Q: What does GFN1-xTB (tight binding) give for B₂PAs (space group Pm)?
A: The volume per atom is 13 Å3/atom.

Task: estimate the rigid-ion Morse (force field) result for MgGeO₃ (magnesium metagermanate) (space group R3̄) (constrained to the MgTiO₃ lattice).
Answer: bulk elastic modulus 133 GPa
When unstrained MgGeO3 (ilmenite, R-3) is measured, the bulk modulus is 195 GPa (powder, isothermal, diamond anvil cell XRD).

Task: estimate the PET-OMAD-S (machine-learned potential) result for InFeNP (space group Pmm2) ((001) in-plane biaxial strain of -3%).
Answer: strain energy 10.26 meV atom⁻¹ and average in-plane stress (tensile positive) -1.605 GPa

Task: estimate the PBE result for Ir₂NiAgAl₈ (space group C222).
Answer: N(E) within ~0.4 eV of EF 0.445 states/eV per atom

Q: What does PBE give for wurtzite gallium monophosphide ((101̄0) in-plane biaxial strain of +0.8%)?
A: The harmonic average of the effective mass of holes over crystal directions is 0.235 m_0, the strain energy is 1.248 meV atom⁻¹ and the average in-plane stress (tensile positive) is 1.349 GPa.
As measured, unstrained GaP (phase not stated) has a hole mass of 0.6 m_e (4 K).

Task: estimate the PBEsol result for ordered InGa₀.₅Al₀.₅Se₃ (space group P6̄m2) (remark: doubtful).
Answer: G_VRH 19.35 GPa, polycrystalline Young's modulus (Hill) 52.80 GPa, elastic modulus C11 86.14 GPa, elastic modulus C12 69.28 GPa, elastic modulus C13 37.37 GPa and elastic modulus C33 122.3 GPa

Task: estimate the r2SCAN result for CuZnO₂ (space group R3m).
Answer: ΔHf -1.0 eV atom⁻¹

Task: estimate the PET-OMat-S (machine-learned potential) result for LiC (space group P6₃/mmc).
Answer: volume per atom 11 Å3/atom
In experiments on LiC (Immm), the volume is 11.99 Å³/atom (diffraction).

Q: What does PBEsol give for Fe₄Co (space group Fmmm) ((001) in-plane biaxial strain of +1%)?
A: The volume per atom is 11 Å3/atom.

Task: estimate the MACE-MPA-0 (machine-learned potential) result for PdS₂ (palladium disulfide) (space group P3̄m1) (remark: doubtful: it includes the strain energy of another functional's geometry).
Answer: ΔHf -0.1 eV atom⁻¹
Experiment gives PdS2 (Pbca) a formation enthalpy of -19.4 kcal/mol (298 K).

Q: What does SevenNet-0 (machine-learned potential) give for dhcp aluminium?
A: The bulk elastic modulus is 79 GPa.
As measured, Al (fcc, Fm-3m) has a bulk modulus of 72.2 GPa (298 K).

Task: estimate the PBEsol result for Cs₂LiGaH₄F₂ (space group C2/m).
Answer: volume per atom 16 Å3/atom

Task: estimate the vdW-DF-cx result for Ca3AsSb (space group Pmm2) (remark: doubtful).
Answer: CBM effective mass 0.88 m_0

Q: What does revPBE give for CoAg₂ (space group P3̄m1) (constrained to the CoCu₂ lattice)?
A: The N(E) within ~0.2 eV of EF is 0.726 states/eV per atom, the average Fermi velocity is 4.092 10⁵ m/s, the degree of spin polarisation around EF is -59.85 % and the largest local magnetic moment (spin contribution) is 1.329 Bohr magnetons.

Q: What does PBE give for Fe₂CoNi (space group P4/mmm) (-2.25% biaxial strain parallel to (001), zero out-of-plane strain)?
A: The magnetization M is 1.9 μB/atom.

Q: What does PBE give for LiCdC12 (space group P6/mmm)?
A: The N(E) within ~0.4 eV of EF is 0.134 states/eV per atom.